Computed values

At the HSE06 level, LaPd4Zn (space group Cmmm) (-4.5% biaxial strain in the (100) plane) (remark: without LO-TO splitting) shows a highest phonon wavenumber at q = 0 (without LO–TO splitting) of 268 1/cm.
At the PET-OMat-S (machine-learned potential) level, rhombohedral PdPt$_{2}$As$_{2}$ (space group R$\bar{3}$m) (on the lattice of PdPt2Sb2) (remark: without LO-TO splitting) shows a highest phonon wavenumber at q = 0 (without LO–TO splitting) of 168 1/cm.
When unstrained SrCuO2 (Cmcm) is measured, the highest zone-centre phonon is 580 cm⁻¹ (single crystal, polarized far-infrared reflectivity fit). At the PBEsol level, SrCuO2 (space group Cmcm) (+2.4% shear strain between [010] and [001]) (remark: without LO-TO splitting) shows a highest phonon wavenumber at q = 0 (without LO–TO splitting) of 578 1/cm.
According to PBEsol, tetragonal Sr$_{2}$CaAg (space group P4mm) (remark: without LO-TO splitting) has a highest phonon wavenumber at q = 0 (without LO–TO splitting) of 151 1/cm.
At the PET-MAD-S 1.6+D3(BJ) (machine-learned potential) level, tetragonal B$_{5}$N$_{4}$Sb (space group I$\bar{4}$) (remark: without LO-TO splitting) shows a highest phonon wavenumber at q = 0 (without LO–TO splitting) of 1029 1/cm.
According to HSE06, tetragonal Mg$_{4}$LaAg (space group P4/mmm) (on the lattice of Mg4ScAg) (remark: without LO-TO splitting) has a highest phonon wavenumber at q = 0 (without LO–TO splitting) of 276 1/cm.
At the LDA level, TiSi2-type RuAl$_{2}$ (remark: without LO-TO splitting) shows a highest phonon wavenumber at q = 0 (without LO–TO splitting) of 476 1/cm.
According to HSE06, monoclinic Ca$_{2}$In$_{3}$GaTe$_{8}$ (space group Pm) (+3.6% biaxial strain in the (010) plane) (remark: without LO-TO splitting) has a highest phonon wavenumber at q = 0 (without LO–TO splitting) of 209 1/cm.
According to PET-MAD-S 1.6 (machine-learned potential), tetragonal Ti$_{4}$WPd$_{3}$ (space group P4/mmm) (remark: without LO-TO splitting) has a highest phonon wavenumber at q = 0 (without LO–TO splitting) of 281 1/cm.
According to PBEsol, tetragonal MgPt$_{2}$Ga (space group I4/mmm) (remark: without LO-TO splitting) has a highest phonon wavenumber at q = 0 (without LO–TO splitting) of 308 1/cm.
According to MACE-MPA-0 (machine-learned potential), TiVP (space group Pmmn) (remark: doubtful; without LO-TO splitting) has a highest phonon wavenumber at q = 0 (without LO–TO splitting) of 421 1/cm.
At the r2SCAN level, rhombohedral ScAlN$_{2}$ (space group R$\bar{3}$m) (-0.8% uniaxial strain along [11-20]) (remark: without LO-TO splitting) shows a highest phonon wavenumber at q = 0 (without LO–TO splitting) of 706 1/cm.
At the LDA level, chalcopyrite copper aluminum diselenide (space group I$\bar{4}$2d) (+1.5% uniaxial strain along [110]) (remark: without LO-TO splitting) shows a highest phonon wavenumber at q = 0 (without LO–TO splitting) of 361 1/cm.
According to rVV10, rhombohedral platinum diselenide (PtSe$_{2}$) (space group R$\bar{3}$m) (remark: without LO-TO splitting) has a highest phonon wavenumber at q = 0 (without LO–TO splitting) of 212 1/cm.
According to MACE-MPA-0 (machine-learned potential), tetragonal CaPtZn$_{2}$ (space group P4/mmm) (remark: without LO-TO splitting) has a highest phonon wavenumber at q = 0 (without LO–TO splitting) of 235 1/cm.
At the HSE06 level, trigonal In$_{2}$GaAlP$_{4}$ (space group P3m1) (at 4 GPa) (remark: without LO-TO splitting) shows a highest phonon wavenumber at q = 0 (without LO–TO splitting) of 467 1/cm.